DFT results

Crystal	Space group	System	Theory	Remark	Volume per atom [Å³ per atom]	experiment
AgRbSn2O3	R-3m	-	DFT-HSE06	-	20.6	-
ordered CuGa0.5Al0.5S2	Ama2	-	DFT-PBEsol	doubtful: it relaxed to a cell whose proportions differ from the given one's by over 8%	18.2	-
Zr2WTi2C5	R3m	+2% axial strain in the [0001] direction	PET-OMat-S (machine-learned potential)	-	11.5	-
ScZnGaO4	R3m	biaxially strained by +2.4% in the (0001) plane	DFT-r2SCAN	-	11.6	-
Ca6SnSiO2	Fm-3m	-	DFT-r2SCAN	-	21.7	-
titanite-type CaGe2O5	C2/c	-2.4% biaxial strain in the (100) plane	DFT-r2SCAN	-	11.0	unstrained CaGe2O5 (P1): volume 11.28 Å³/atom (diffraction)
InAsO4	C2221	-	SevenNet-l3i5+D3(BJ) (machine-learned potential)	-	15.2	-
NbPt2Al3	P4/mmm	-	DFT (LDA)	-	14.7	-
Hf3Fe	P4/mmm	-	DFT-r2SCAN	-	18.9	-
Pt6NiBi	P4/mmm	-	DFT-PBEsol	-	15.7	-
PuAl2	P6/mmm	-	SevenNet-l3i5 (machine-learned potential)	not the ground state	20.8	-
Co3Al4	I4/mmm	biaxially strained by +0.75% in the (001) plane	rVV10	-	12.9	-